Measurements on Cu2P2O7 (C2/m) find a volume of 10.91 Å³/atom (diffraction). We ran CHGNet 0.3.0 (machine-learned potential) on β-copper pyrophosphate and found that its volume is 12 Å³ per atom. When BaAl2ZrO6 [P4/mmm] (pressure: 2.5 GPa) is calculated with DFT (PBEsol), the volume is 10 Å³ per atom. We ran rev-vdW-DF2 on TaNbS4 [P-6m2] (+1.6% biaxial strain in the (0001) plane) and found that its volume is 19 Å³ per atom. When RhCo2Ni [Pmm2] (+1.2% [010] uniaxial strain) is calculated with PET-OMat-S (machine-learned potential), the volume is 12 Å³ per atom.